Crystal & Space group & System & Method & Remark & Calculated band gap [eV] & measured \\
\hline
Zr4TaN4 & I4/m & biaxial ε∥ = +3%, (001) plane & LDA (VWN) & - & 0.00 & - \\
Cs3NbO8 & I-42m & - & LDA & - & 2.73 & - \\
Hf6Ga2C & P4/mmm & - & BEEF-vdW & - & 0.00 & - \\
Re3MoO12 & Pmmm & - & r²SCAN & - & 0.00 & - \\
W2Co & Cmcm & - & PBEsol+DMFT & - & 0.00 & - \\
In3AlGaPAs4 & C2 & biaxial ε∥ = -4.5%, (100) plane & r²SCAN & - & 0.85 & - \\
Co2Pd2Cu3 & Imm2 & +2% strain applied along the [100] axis & HSEsol & - & 0.00 & - \\
Mg6SeS2Te3 & P31m & +1% biaxial strain in the (0001) plane, other dimensions held & r2SCAN0 & - & 3.45 & - \\
Zn3Hg5S8 & Pm & - & PBEsol+D3 & doubtful: the gap is so narrow that the bands may be crossed or inverted & 0.09 & - \\
CaPt6B2 & P6/mmm & at 3 GPa & HSE06 & - & 0.00 & - \\
Ni3Pd3Ga2 & Pmmm & - & HSEsol & - & 0.00 & - \\
Sr2MnWO6 & P21/c & biaxial ε∥ = +0.8%, (100) plane & PBEsol0 & not the ground state & 3.29 & - \\
LaY2O4 & Cmcm & -1.5% biaxial strain in the (001) plane & HISS & - & 0.00 & - \\
Nb2WSi3C6 & P3m1 & -1% strain applied along the [1-100] axis & PBEsol & - & 0.00 & - \\
VNi & Pmma & - & HSE06 & - & 0.00 & - \\
C2H8MgN2O4S2 & P21/c & at 8 GPa & LDA & - & 3.71 & - \\
WRu8 & I4/mmm & +1.5% [001]/[110] shear strain & HSE12s & - & 0.00 & - \\
La4Zr3ScBi2Sb2 & C2 & - & HSE12s & - & 0.00 & - \\
phosphorus & Pa-3 & at 4.5 GPa & HSEsol & - & 0.00 & P (black phosphorus (orthorhombic), Cmce) at ambient pressure: band gap = 0.33 eV (4.4 K, scanning tunneling spectroscopy) \\
CH4P2Se & P21212 & at 0.5 GPa & r2SCAN+D4 & - & 0.96 & - \\
carbon ditelluride & P42/mnm & at 4 GPa & r2SCAN+D3(BJ) & - & 0.00 & - \\
VMoN2 & Pmma & - & LDA & - & 0.00 & - \\
barium nickelate & P63mc & - & PBEsol+DMFT & - & 1.86 & - \\
K2ZrTiO6 & Cm & -0.8% strain applied along the [100] axis & GW (G0W0 from r2SCAN) & - & 4.39 & - \\